## MgNiSi [P4/nmm]
r2SCAN results
lowest zone-centre optic mode frequency (negative when imaginary): 168.2 cm-1

## SnZn₂S₄ [I4̄]
SevenNet-l3i5+D3(BJ) (machine-learned potential) results
lowest zone-centre optic mode frequency (negative when imaginary): 89.62 cm-1

## Th₃As₄ [R3̄m]
optB86b-vdW results
E_f: -1.06 eV/atom

## InSrClBr₂ [P2₁/m], +2.4% biaxial (001) strain at constant perpendicular cell length
PBEsol results
lowest zone-centre optic mode frequency (negative when imaginary): 27.22 cm-1
average ε_∞: 3.837
polarization-averaged long-wavelength refractive index: 1.959

## AuNaK₂O [P4/mmm]
HSE06 results
E_f: -0.74 eV/atom

## CuPS3 [P42/mnm], at 2 GPa
r2SCAN results
lattice constant a: 5.147 Å
lattice parameter c: 14.94 Å
crystallographic density D_x: 3.202 g cm⁻³
average nearest-neighbor distance ⟨d_NN⟩: 2.085 Å
minimum first-shell coordination distance d_min of Cu: 2.258 Å
longest Cu–X distance (X = first-shell neighbor): 2.258 Å
measured: CuPS3 (P42/mnm) at ambient pressure: a = 5.256, c = 15.066 Å (X-ray diffraction)

## Al₄PAs₃ [Pmm2], [001] axis strained uniaxially by -3%
r2SCAN results
average volume per atom: 22.0 Å³ per atom

## TiPtO4 [I41md]
PBEsol results
elastic stiffness constant C13: 204.6 GPa
elastic stiffness constant C33: 411.1 GPa
elastic stiffness constant C44: 96.51 GPa
Poisson's ratio (Voigt–Reuss–Hill average): 0.350
polycrystalline longitudinal elastic wave velocity v_l: 6.629 km s⁻¹
polycrystalline transverse sound velocity: 3.182 km s⁻¹

## gadolinium orthogallate [R3̄c], using the GdAlO₃ cell parameters
MACE-MPA-0 (machine-learned potential) results
remark: without LO-TO splitting
highest Γ-point phonon frequency: 796 cm-1

## SrLaRu2Ge2 [P4mm]
AM05 results
D(E) averaged from about 0.2 eV below to about 0.2 eV above E_F: 0.739 states/eV per atom

## Hg₂Cd₃Te₅ [R3m]
PET-MAD-S 1.6+D3(BJ) (machine-learned potential) results
elastic stiffness constant C44: 8.50 GPa
Poisson's ratio (Voigt–Reuss–Hill average): 0.386
polycrystalline longitudinal elastic wave velocity v_l: 2.856 km s⁻¹
polycrystalline transverse sound velocity: 1.231 km s⁻¹
Θ_D (elastic): 127.0 K

## Sn₂Sc [Cmcm]
r2SCAN results
E_f: -0.49 eV/atom

## AgPd₂Sr₂ [Immm], +0.75% shear deformation between [010] and [100]
r2SCAN results
average nearest-neighbor distance ⟨d_NN⟩: 2.908 Å
minimum first-shell coordination distance d_min of Ag: 2.776 Å
longest Ag–X distance (X = first-shell neighbor): 2.787 Å

## Ba2CuO3 [Immm]
LDA results
D(E) averaged from about 0.2 eV below to about 0.2 eV above E_F: 0.119 states/eV per atom

## Ni₂Nb₃Ta [Amm2], (100) biaxial strain, ε = -1.6%
r2SCAN results
average volume per atom: 15.3 Å³ per atom

## Na₄H₂O₂BrCl [Pm], [010] axis strained uniaxially by -1%
HSE06 results
theoretical smallest direct gap: 4.828 eV
strain-induced change in total energy: 0.299 meV per atom
stress along the uniaxial loading direction (positive for tension): -0.604 GPa

## PtCs₂H₂ [I4/mmm]
PBEsol results
static dielectric constant: 10.5

## Zr2N2Te [P63/mmc]
HSE06 results
D(E) averaged from about 0.2 eV below to about 0.2 eV above E_F: 0.052 states/eV per atom
G_VRH: 70.59 GPa
Young's modulus (Voigt–Reuss–Hill average): 182.4 GPa
elastic stiffness constant C11: 241.5 GPa
elastic stiffness constant C12: 121.8 GPa
elastic stiffness constant C13: 87.74 GPa

## YScAg4 [C2/m]
HSE06 results
Θ_D (elastic): 269.2 K

## Ru₃Nb₂La [P4/mmm], (100) biaxial strain, ε = +1.6%
r2SCAN+SOC results
average volume per atom: 18.4 Å³ per atom

## Ca2AuSi [Fm-3m]
HSE06 results
D(E) averaged from about 0.2 eV below to about 0.2 eV above E_F: 0.368 states/eV per atom
⟨v_F⟩: 7.277 10⁵ m/s

## Ga₅InAs₆ [P31m], [112̄0] axis strained uniaxially by +3%
HSE06 results
theoretical band gap: 0.76 eV

## PdCo₄Pt [P2/m], using the MnCo₄Pd cell parameters
optB88-vdW results
D(E) averaged from about 0.2 eV below to about 0.2 eV above E_F: 0.893 states/eV per atom
spin polarisation of the electronic states near the Fermi level: -59.47 %
largest local spin magnetic moment μ_spin: 1.743 μ_B

## HgBeGeTe₄ [I4̄]
r2SCAN results
average volume per atom: 30.6 Å³ per atom

## La₂Cs₂SSe₃ [P3m1], (0001) biaxial strain, ε = +0.75%
r2SCAN results
lattice strain Δd/d_0 of the (0001) planes: -0.517 %

## Ga2AlPAs2 [Imm2]
OFR2 results
remark: doubtful: it includes the strain energy of another functional's geometry
E_f: -0.47 eV/atom

## Ag₂MgSiS₄ [I4̄]
HSE06 results
theoretical band gap: 2.97 eV

## Al₂HfTi₃C₂ [P3m1]
PET-OMat-S (machine-learned potential) results
average volume per atom: 14.7 Å³ per atom

## zinc oxide, [11̄00] axis strained uniaxially by -1%
r2SCAN results
lattice constant a: 3.215 Å
lattice parameter c: 5.225 Å
crystallographic density D_x: 5.737 g cm⁻³
average nearest-neighbor distance ⟨d_NN⟩: 1.969 Å
minimum first-shell coordination distance d_min of Zn: 1.969 Å
longest Zn–X distance (X = first-shell neighbor): 1.977 Å
measured: unstrained ZnO (hexagonal (6mm), P63mc): density = 5.68 g/cm³ (single crystal); unstrained ZnO (zincite, P63mc): a = 3.25, c = 5.19 Å

## AlCoSi [P2₁/m], pressurized to 9 GPa
HSE03 results
theoretical band gap: 0.00 eV

## InV₃ [Pm3̄n]
PBEsol results
remark: doubtful: the cell is unstable against strain in DFT
elastic stiffness constant C11: 181.4 GPa
elastic stiffness constant C12: 160.2 GPa
elastic stiffness constant C44: -15.28 GPa

## MnGa2Se4 [I-4], -2.4% biaxial strain in the (001) plane
PBEsol results
lowest zone-centre optic mode frequency (negative when imaginary): 68.77 cm-1